Computed values

According to HSE06@PBE, the (110) surface of orthorhombic tridymite (SiO2) (space group C2221) (4.4 Å film) has a calculated smallest direct gap of 7.401 eV. When bulk SiO2 (P42/mnm) is measured, the optical gap is 8.75 eV (single crystal, 290 K, optical absorption threshold). According to HSE06@PBE, a (010) slab of ordered Ge0.5Sn0.5O2 (space group Cmmm, No. 65) (slab thickness = 10.0 Å) has a calculated smallest direct gap of 2.272 eV. According to HSE06@PBE, a (010) slab of Ge2N4Si (space group P21/m, No. 11) (slab thickness = 7.6 Å) has a calculated smallest direct gap of 2.270 eV. At the DFT-HSE06 level, AlBN2 (space group Pmc21, No. 26) shows a calculated smallest direct gap of 6.079 eV. At the DFT-PBE level, the (001) surface of CaWO4 (space group I41/a) (5.8 Å film) shows a calculated smallest direct gap of 4.246 eV. At the HSE06@PBE level, a (010) slab of Br2ClCsGe (space group Cm, No. 8) (slab thickness = 8.0 Å) shows a calculated smallest direct gap of 3.976 eV. According to PBE+D3(BJ), a sheet of BiSb3Se4Te2 (space group Pm) (1 layer) has a calculated smallest direct gap of 1.153 eV. At the HSE06@PBE level, ordered GaTe0.5Se0.5 (space group P3m1, No. 156) shows a calculated smallest direct gap of 0.927 eV. Experimentally, GaTe0.5Se0.5 (alloy, monoclinic, C2/m) has a band gap of 1.8 eV (nanostructure, photoluminescence).